Simulation summary

Formula, Symmetry, System, lab value, Method, Remark, Result
In2PAs, "R-3m, no. 166", -, -, GGA-PBEsol, -, electronic DOS in a window of about ±0.4 eV centered on the Fermi energy 0.477 states/eV per atom
CoSbO4, "Imma, no. 74", "(110) surface, 8.4 Å film", -, PBE+rVV10L, doubtful: it includes the strain energy of another functional's geometry, γ_surf 1.12 J/m2
Hf2Ti2C3N, "R-3m, no. 166", "(11-20) surface, 4.7 Å film", -, GGA-PBEsol, -, work function φ 3.80 eV
Al2GeSiO7, Cm, -, -, GGA-PBE, -, volume 10.8 Å3/atom
α-Bi2Pd, C2/m, "(010) surface, 8.5 Å film", -, GGA-PBE, -, electronic DOS in a window of about ±0.2 eV centered on the Fermi energy 0.489 states/eV per atom
TaSnS2Se2, "Pm, no. 6", "substitutional P impurity at the Se site (PSe) (next to 2 Sn and 1 Ta), 1 in 8", -, PET-MAD-S 1.6 (machine-learned potential), doubtful: it includes the strain energy of another functional's geometry, substitutional energy 1.34 eV
caesium hexafluoroarsenate, "R-3, no. 148", "(11-20) surface, 7.4 Å film", -, HSE06@PBE, -, calculated band gap 8.31 eV
SnWS3Se, "P3m1, no. 156", "substitutional Bi impurity at the Se site (BiSe), under -1% of biaxial strain in the (0001) plane, 1 in 4", -, PBE+D3(BJ), -, lattice parameter a 3.362 Å; lattice parameter c 12.04 Å; avg. dopant–NN distance (3 neighbors) 2.882 Å; change in average atomic volume -0.607 %
indium gallium nitride (InGaN2), "P3m1, no. 156", "neutral vacancy on the In sublattice (VIn) (site 2 of 3), 36-atom cell", -, GGA-PBE, -, mean outward relaxation of the nearest neighbours around the defect 0.122 Å; largest atomic shift in the host crystal 0.245 Å
Hf4Nb2CN5, "P-3m1, no. 164", -, -, GGA-PBEsol, -, electronic DOS in a window of about ±0.4 eV centered on the Fermi energy 0.242 states/eV per atom
RuCoCu2, P3m1, "(11-20) surface, 6.4 Å film", -, GGA-PBEsol, -, net magnetic moment μ 0.48 μB per atom
yttrium ruthenium phosphide (YRu2P2), "I4/mmm, no. 139", "(100) surface, 4.0 Å film", -, MACE-MPA-0 (machine-learned potential), -, γ_surf 1.73 J/m2
cesium titanium(IV) chloride, "Fm-3m, no. 225", "(111) surface, 11.8 Å film", -, GGA-PBEsol, -, ionisation energy 6.62 eV
intermetallic PtPd2, "P-3m1, no. 164", -, -, GGA-PBEsol, -, lattice parameter a 2.744 Å; lattice parameter c 6.744 Å
MgZnO2, P-4m2, -, "MgZnO2 (alloy, P63mc): band gap = 4.5 eV (film)", GGA-PBEsol, -, calculated widest DOS gap near the Fermi level EF 1.890 eV; calculated highest occupied to lowest unoccupied eigenvalue gap 1.890 eV
tungsten zirconium silicide (WZrSi2), -, "(010)-oriented slab, about 10 Å thick (on the ordered crystal's own axes), with Hf for the outermost Zr", -, GGA-PBE, -, work function φ 3.67 eV
AuAg3, P63/mmc, "(0001) surface, 4.8 Å film", -, WC, doubtful, electronic DOS in a window of about ±0.2 eV centered on the Fermi energy 0.277 states/eV per atom
beta-GaSe, P63/mmc, "sheet, 1 layer", GaSe (phase not stated): ionisation energy = 5.4 eV, DFT-LDA, -, ionisation energy 5.88 eV
LiFeO2, I41/amd, "Mn substituting for Fe, 1 in 8", -, GGA-PBEsol, -, lattice parameter a 3.994 Å; lattice parameter c 8.162 Å; avg. dopant–NN distance (6 neighbors) 1.928 Å; change in average atomic volume 0.679 %
magnesium zinc oxide (Mg4ZnO5), "R-3m, no. 166", "substitutional F impurity at the O site (FO) (site 3 of 3), 1 in 20", -, SevenNet-l3i5 (machine-learned potential), -, substitutional energy 0.78 eV
CoPd, Pmmn, "(100) surface, 6.6 Å film", -, optB88-vdW, doubtful: it includes the strain energy of another functional's geometry, γ_surf 2.10 J/m2
WFeCo2P2, Pmn21, "(100) surface, 5.4 Å film", -, GGA-PBEsol, -, electronic DOS in a window of about ±0.2 eV centered on the Fermi energy 0.943 states/eV per atom; spin polarization near EF -0.26 %; highest spin moment of any atom 1.440 μB
NiAs-type SnCu, -, "(10-10) surface, 7.1 Å film", -, GGA-PBE, doubtful: it includes the strain energy of another functional's geometry, γ_surf 1.10 J/m2
scandium indium gallium nitride (Sc3In2GaN6), "P2/m, no. 10", -, -, PET-MAD-S 1.6 (machine-learned potential), -, volume 11.4 Å3/atom